{"compound": "Sn4GeS4Se6", "space_group": "P3m1", "system": "+3.6% strain along [0001], no Poisson relaxation", "method": "r2SCAN+D3(BJ)", "strain-induced change in total energy [meV atom⁻¹]": 2.130, "applied uniaxial stress (σ > 0 for tension) [GPa]": 0.806}
{"compound": "CuIn4GaO8", "space_group": "F-43m", "method": "DFT-r2SCAN", "maximum spin magnetic moment on a single atom [μB]": 0.253}
{"compound": "Fe5Ga", "space_group": "P-3m1", "method": "PET-OMat-S (machine-learned potential)", "wavenumber of the lowest-lying optical phonon at the Brillouin zone centre (negative if imaginary) [cm^-1]": 141.3}
{"compound": "Ti9Cd3CN2", "space_group": "P-3m1", "method": "DFT-PBEsol", "atomic volume [Å3/atom]": 14.3}
{"compound": "Co-Al-Cu compound Co2AlCu", "space_group": "P4mm", "method": "PBEsol+DMFT", "theoretical electronic band gap [eV]": 0.00}
{"compound": "Nb-W-Co-Ag compound Nb4W2CoAg", "space_group": "R-3m", "method": "DFT-HSE06", "magnetic moment per atom [μB/atom]": 0.19}
{"compound": "lutetium gold oxide LuAuO2", "space_group": "R-3m", "method": "DFT-HSE06", "theoretical electronic band gap [eV]": 3.60}
{"compound": "Al2PbZrO6", "space_group": "R3", "system": "R3 order with 23% unlike pairs", "method": "SevenNet-l3i5 (machine-learned potential)", "relative energy taking the R3 atomic ordering with 100% unlike-species pairs as zero [meV atom⁻¹]": 52.47}
{"compound": "barium uranium copper oxide Ba2UCuO6", "space_group": "I4/mmm", "method": "DFT-HSE06", "theoretical electronic band gap [eV]": 3.11}
{"compound": "titanium diselenide", "space_group": "R-3m", "system": "+2.4% isotropic strain within the (0001) plane", "lab value": "unstrained TiSe2 (P-3m1): volume 21.60 Å³/atom (diffraction)", "method": "rev-vdW-DF2", "atomic volume [Å3/atom]": 23.1}
{"compound": "Zr-Au-Ag compound ZrAuAg", "space_group": "I4mm", "method": "DFT-r2SCAN", "atomic volume [Å3/atom]": 18.8}
{"compound": "ScSi", "space_group": "Pnma", "method": "DFT-r2SCAN", "DOS near EF (about ±0.2 eV) [states/eV per atom]": 0.459, "polycrystalline shear modulus in the Voigt-Reuss-Hill approximation [GPa]": 79.45, "modulus of elasticity (Hill average) [GPa]": 191.0, "polycrystalline Poisson's ratio ν (Hill average)": 0.202, "polycrystalline longitudinal sound velocity [km/s]": 7.959, "polycrystalline shear wave velocity [km/s]": 4.864}